Calculated properties

Calculations on Ge₃Si in C2/m (+3% axial strain along [001] at fixed cross-section) with Tersoff (force field) (remark: without LO-TO splitting) yield an ω_max(Γ) of 476 cm-1.
With PBE+D3(BJ), we obtain for KCuH₃ in I4/mcm (remark: doubtful: the cells may differ in a second way, such as a distortion that only some of them made, so their differences needn't come from the stated change; without LO-TO splitting) an ω_max(Γ) of 1506 cm-1.
Experiment gives unstrained CoSi (P213) a highest zone-centre phonon of 420 cm⁻¹ (single crystal, infrared reflectivity). Calculations on B20 CoSi ((111) in-plane biaxial strain of +2.4%) with PBEsol (remark: without LO-TO splitting) yield an ω_max(Γ) of 434 cm-1.
Calculations on In₂GaAsSb₂ in P3m1 with PBE (remark: without LO-TO splitting) yield an ω_max(Γ) of 202 cm-1.
With MACE-MPA-0 (machine-learned potential), we obtain for Nd₂Li₃Ag in R-3m (remark: without LO-TO splitting) an ω_max(Γ) of 367 cm-1.
In the lab, unstrained BeBr2 (Ibam) shows a highest zone-centre phonon of 585 cm⁻¹ (powder, Raman spectroscopy). With PBE+D3(BJ), we obtain for BeBr₂ in Ibam (-1.2% uniaxial strain parallel to [001]) (remark: without LO-TO splitting) an ω_max(Γ) of 595 cm-1.
Calculations on B4P2AsSb in Pmm2 (+2% uniaxial strain along [001]) with LDA (remark: without LO-TO splitting) yield an ω_max(Γ) of 738 cm-1.
With Stillinger-Weber (force field), we obtain for HgZnTe₂ in R3m ((11-20) in-plane biaxial strain of +2.4%) (remark: without LO-TO splitting) an ω_max(Γ) of 259 cm-1.